Calculated properties

r2SCANh gives Ta2La9PoO21 (C2/m) a volume of 15 Å³ per atom.
HSE06 hybrid DFT predicts that ilmenite-type LN (R-3) has a volume of 11 Å³ per atom. In experiments on it, the volume is 11.26 Å³/atom (diffraction).
r2SCAN meta-GGA predicts that yttrium oxide sulfide (Immm) has a volume of 19 Å³ per atom.
r2SCAN+D4 gives Bi2TeS2 (Pnma) a volume of 28 Å³ per atom.
r2SCAN meta-GGA predicts that Al6ZnOs4Si (P4mm) has a volume of 14 Å³ per atom.
r2SCANh gives Cu6DyNaO8 (Pm-3) a volume of 10 Å³ per atom.
r2SCAN meta-GGA predicts that LuHf2TaC4 (R-3m) has a volume of 12 Å³ per atom.
r2SCAN+rVV10 predicts that diindium triselenide (Cm) has a volume of 27 Å³ per atom. In experiments on In2Se3 (R-3m), the volume is 27.85 Å³/atom (diffraction).
r2SCAN meta-GGA gives Pt3Mo (Pmmn) a volume of 15 Å³ per atom.
DFT (PBEsol) gives orthorhombic nickel monogermanide (Pnma) a volume of 13 Å³ per atom. As measured, NiGe (Pnma) has a volume of 13.40 Å³/atom (diffraction).
r2SCAN meta-GGA predicts that CsRb2Bi2ScO6 (P-3m1) has a volume of 21 Å³ per atom.
r2SCAN+rVV10 predicts that HfPdBa2O6 (Fm-3m) has a volume of 13 Å³ per atom.
r2SCAN+rVV10 predicts that BiScO4 (P-1) has a volume of 13 Å³ per atom.
HSEsol gives BeCaC (P4/nmm) a volume of 14 Å³ per atom.
r2SCAN+rVV10 predicts that thallium(I) orthovanadate (Imm2) has a volume of 19 Å³ per atom.
r2SCAN meta-GGA gives Ca3Mg4Si4 (Immm) a volume of 22 Å³ per atom.